Computed values

HfWB4 (space group Immm); PBEsol; volume: 9.1 Å³ per atom
H15Zr4 (space group I-43d, #220); r²SCAN; volume: 6.9 Å³ per atom
MgSc6S8 (space group Fm-3m); PBEsol; volume: 18.0 Å³ per atom
goethite (FeHO2) (space group Pnma, #62); r²SCAN; volume: 8.7 Å³ per atom [measured: volume = 8.63 Å³/atom (273 K, diffraction)]
ZnIn2Se4 (space group P63mc); HSE06+D3; volume: 25.3 Å³ per atom [measured: ZnIn2Se4 (I-4): volume = 26.60 Å³/atom (diffraction)]
HgNa2Se2 (space group Ibam, #72); r2SCAN+rVV10; volume: 25.7 Å³ per atom
YInS2 (space group R-3m); optB86b-vdW; volume: 25.2 Å³ per atom
LiHfS2 (space group R-3m); r2SCAN+rVV10; volume: 17.0 Å³ per atom
SrIr2S4 (space group C2/m); r²SCAN; volume: 20.8 Å³ per atom
Ba2NHI2 (space group P21/c); r2SCAN+rVV10; volume: 31.7 Å³ per atom
AlS4Si (space group C2/m, #12); r²SCAN; volume: 22.3 Å³ per atom
dolomite-type B2CaO6Sn; r²SCAN; volume: 11.0 Å³ per atom [measured: volume = 10.96 Å³/atom (diffraction)]
monoclinic Li2ZrO3 (space group C2/c); r2SCAN+rVV10; volume: 10.0 Å³ per atom
OsSiV2 (space group F-43m, #216); r²SCAN; volume: 13.1 Å³ per atom
In4LiPd (space group Pmma, #51); r²SCAN; volume: 22.4 Å³ per atom
AlF4Na (space group Cmcm, #63); r²SCAN; volume: 11.8 Å³ per atom [measured: volume = 11.86 Å³/atom (293 K, diffraction)]
half-Heusler CoHfSb (space group F-43m, #216); r²SCAN; volume: 18.2 Å³ per atom
CuKS3Ti (space group Cmcm, #63); r²SCAN; volume: 20.1 Å³ per atom
MoS4Ta (space group P3m1, #156); rev-vdW-DF2; volume: 18.7 Å³ per atom
P5Y (space group P21/m, #11); r²SCAN; volume: 20.5 Å³ per atom
half-Heusler LiMgSb (space group F-43m, #216); HSE06; volume: 24.2 Å³ per atom
AuLi2P (space group Cmcm, #63); r2SCAN+rVV10; volume: 16.4 Å³ per atom
ClINbS2 (space group P-1, #2); optB86b-vdW; volume: 25.0 Å³ per atom
InMo6Se8 Chevrel phase; r²SCAN; volume: 21.7 Å³ per atom
KCa4As3 (space group P4/mmm); r2SCAN+rVV10; volume: 33.9 Å³ per atom
Ti3W2Ga3H (space group P63/mcm); PBE; volume: 14.5 Å³ per atom
Li3BiBr6 (space group R3); r²SCAN; volume: 26.7 Å³ per atom
LiInSiO4 (space group Pnma); r2SCAN+rVV10; volume: 10.9 Å³ per atom [measured: volume = 11.02 Å³/atom (293 K, diffraction)]
CCa2F2N2 (space group P2/m, #10); HSE06; volume: 14.9 Å³ per atom
BCsS2 (space group I4/mcm, #140); r²SCAN; volume: 33.5 Å³ per atom
BaBi2Pd2 (space group P21/m, #11); r2SCAN+rVV10; volume: 26.0 Å³ per atom
NaLiBa2Sb2 (space group Pmmn); PBE; volume: 33.9 Å³ per atom